Simulation summary

In experiments on Al4C3 (R-3m), the volume is 11.42 Å³/atom (diffraction). When rhombohedral tetraaluminium tricarbide is calculated with SOGGA, the atomic volume is 11 Å3/atom.